DFT results

At the LDA level, a nanosheet of MoReS4 in Pmma (1 ML) shows a density of states within about 0.2 eV of the Fermi level of 0.508 states/eV per atom.

At the PET-OMAD-S (machine-learned potential) level, the (11-20) surface of ferroelectric LiTaO3 in R3c (7.8 Å film) shows a surface energy of 1.45 J/m².

At the r2SCAN level, the (0 0 1) facet of NiAl2 in Immm (8.0 Å thick) shows a work function of 4.19 eV.

According to B3LYP, Sc3InN4 in Pmmm has a calculated band gap of 2.13 eV.

At the PBE level, Se substituting for F (next to 3 F, 1 Lu, 3 O and 3 Y) in LuYO2F2 in R3m (1 in 8) shows a net spin moment of the cell of 1 μB and a largest spin moment on one atom of 0.694 μB.

At the PBEsol level, ordered Sn0.5Si0.25Ge0.25SSe in C2 shows a mean electronic relative permittivity of 6.884 and a long-wavelength refractive index (mean over directions) of 2.624.

According to PBE+D3(BJ), a neutral vacant sulfur site (site 3 of 5) in ZrSn4S10 in P-3m1 (45-atom cell, μ_i = μ_i(pure element)) has a formation energy of 1.70 eV.

At the PBE level, barium aluminum niobate (Ba2AlNbO6) in Pmm2 shows a lattice constant a of 4.031 Å, a lattice constant b of 8.060 Å, a lattice constant c of 4.043 Å, a density of 6.202 g/cm³, a mean distance to the nearest neighbour of 2.136 Å and a mean distance from Al to its 6 nearest neighbours of 2.029 Å.

At the PBEsol level, Cr3Se4 in C2/m shows a lattice constant a of 12.94 Å, a lattice constant b of 3.591 Å, a lattice constant c of 6.302 Å, a density of 6.022 g/cm³, a mean distance to the nearest neighbour of 2.496 Å and a β of the conventional cell of 117.3 °. As measured, it has b = 3.607 Å (diffraction, on the paper's own axes) and a density of 5.818 g/cm³ (monoclinic, NiAs-related, X-ray density, X-ray diffraction).

At the HSE06@PBE level, a sheet of CdCl2 in P-4m2 (1 layer) shows an electron affinity of 3.94 eV.

At the r2SCAN+D3(BJ) level, InGaN2 in C2/m shows a volume of 10.9 Å³ per atom.

According to PBEsol, an indium dopant on a tin site in strontium stannate (SrSnO3) in Imma (1/6 substitution) has a lattice constant a of 5.735 Å, a lattice constant b of 8.103 Å, a lattice constant c of 5.801 Å, a mean distance from the doped site to its 6 nearest neighbours of 2.134 Å and a change in volume per atom of 1.389 %.